Simulation summary

We ran r2SCAN+rVV10 on LiSi3As3 (space group P63/m) and found that its ρ is 3.12 g cm⁻³, its E_hull (compound itself excluded from the hull) is 29 meV atom⁻¹ and its energy of cohesion is 3.83 eV per atom.
We ran r²SCAN on Co7Ti4Si4 (space group Fd-3m, No. 227) (elements: metals) and found that its ΔE for the lowest-energy site swap of two unlike atoms is 3.10 eV.
When Ac7Ca14P6NI28 (space group P3, No. 143) (site: Ac1) is calculated with PBEsol, at the ground state's structure, the estimated depth of the Ce³⁺ 5d level below the conduction band edge is 0.27 eV.
When Ir2BaGe2 (space group I4/mmm, No. 139) is calculated with r2SCAN+rVV10, the magnetization M is 0.0 Bohr magnetons per atom.
When In2LuTl3Se6 (space group C2/m, No. 12) is calculated with r²SCAN, the magnetization M is 0.0 Bohr magnetons per atom.
When Ta3Sb5O16 (space group P1, No. 1) is calculated with G₀W₀@r2SCAN (with r2SCAN's spin-orbit coupling added), the calculated minimum direct band gap (G0W0+SOC) is 4.54 eV and the calculated energy difference between the lowest direct and fundamental quasiparticle gaps (G₀W₀ including spin–orbit coupling) is 0.16 eV.
When Nb3AlO6 (space group P6322, No. 182) is calculated with HSE, the calculated VBM–CBM gap is 2.0 eV.
We ran r²SCAN on a ReBaO3(310) slab (space group Pm-3m, No. 221) and found that its surface energy σ is 1.4 J m⁻².
We ran HSE on delafossite InCuO2 (space group R-3m, No. 166) and found that its atomic volume is 14 Å³ per atom. Experiment gives it a volume of 13.60 Å³/atom (diffraction).
When La4Cs2O4Te3 (space group I4/mmm, No. 139) is calculated with r²SCAN, the magnetization M is 0.0 Bohr magnetons per atom.
When Ge2TeI2 (space group R-3m) is calculated with HSE, the calculated VBM–CBM gap is 1.6 eV.
When Ca3SiO (space group Pm-3m) is calculated with r²SCAN, the atomic volume is 21 Å³ per atom. In experiments on Ca3SiO (Pnma), the volume is 20.98 Å³/atom (diffraction).
We ran r²SCAN on a Be2GeO4(0001) slab (space group R-3, No. 148) and found that its surface energy σ is 1.4 J m⁻².
We ran r2SCAN+rVV10 on KF (space group P63/mmc) and found that its B_0 is 38 GPa. As measured, KF (NaCl structure, Fm-3m) has a bulk modulus of 30.5 GPa (298 K, adiabatic).
We ran r²SCAN on PbIr8W (space group I4/mmm, No. 139) and found that its atomic volume is 16 Å³ per atom.
When ordered PtSe1.5S0.5 (space group P-3m1, No. 164) is calculated with the study of doping limits (r2SCAN+rVV10, against HSE06's band edges), the n-type Fermi-level pinning position below the conduction band edge is -0.56 eV.
When Cu5U (space group F-43m, No. 216) is calculated with r²SCAN, the atomic volume is 14 Å³ per atom.
When Ir3RuNa4Ge4 (space group P-42m, No. 111) is calculated with r²SCAN, the ρ is 7.49 g cm⁻³, the E_hull (compound itself excluded from the hull) is 3 meV atom⁻¹, the energy of cohesion is 4.32 eV per atom and the electronic density of states at the Fermi level N(E_F) is 0.31 per eV per atom.
When the neutral nitrogen vacancy in ScMn4N5 (space group C2/m, No. 12) (in the nitrogen-rich limit) is calculated with r²SCAN, the defect formation energy is 0.6 eV.
We ran r2SCAN+U on Cr3MoO6 (space group R3) and found that its magnetization M is 0.0 Bohr magnetons per atom.
When fluorine on the oxygen site in ZrLi4O4 (space group Cmcm, No. 63) is calculated with the study of a defect in HSE06 (with r2SCAN's lattice and size correction), the dopant donor level below the CBM (HSE06) is 1.32 eV, the HSE06 defect acceptor level above the VBM is 5.47 eV and the HSE06 trap depth of the deepest defect level, relative to the nearest band edge is 1.32 eV.
We ran r²SCAN on Pt4Rh3As8P6 (space group P2/m, No. 10) and found that its atomic volume is 17 Å³ per atom.
We ran r²SCAN on Pd3LaSi (space group P4/nmm, No. 129) and found that its ΔH_f is -0.9 eV per atom.
When BaPd3Al2 (space group P6/mmm) is calculated with r²SCAN, the ΔH_f is -0.8 eV per atom.